At the GGA-PBEsol level, chalcopyrite AGS (I-42d) shows an E_f of -0.52 eV atom⁻¹. In the lab, it shows a formation enthalpy of -302.8 kJ/mol (298 K, EMF).
According to r²SCAN, Zr2Fe3Ir (R-3m) has an E_f of -0.43 eV atom⁻¹.
At the r²SCAN level, KPd2Hg3 (Cmcm) shows an E_f of -0.28 eV atom⁻¹.
At the r2SCAN+rVV10 level, NdGaTe2 (P21/m) shows an E_f of -1.17 eV atom⁻¹.
According to r²SCAN, La2Pd4Cu3 (C2/m) has an E_f of -0.53 eV atom⁻¹.
At the r2SCAN+rVV10 level, Cs5Hg19 (I4/m) shows an E_f of -0.24 eV atom⁻¹.
At the r²SCAN level, CuAu-type In0.5Ga0.5P shows an E_f of -0.42 eV atom⁻¹.
According to r²SCAN, ZnZrNb2O8 (P2) has an E_f of -2.91 eV atom⁻¹.
According to r²SCAN, Ni10SnP3 (P-3m1) has an E_f of -0.42 eV atom⁻¹.
At the GGA-PBEsol level, FeB-type YPt (Pnma) shows an E_f of -1.23 eV atom⁻¹. Experimentally, it has a formation enthalpy of -208 kJ/mol (powder, direct synthesis calorimetry at 1473 K).
According to HSE06+D3, Pb18TiSnO22 (I4) has an E_f of -1.25 eV atom⁻¹.
At the r²SCAN level, Li3Ag (Fm-3m) shows an E_f of -0.11 eV atom⁻¹.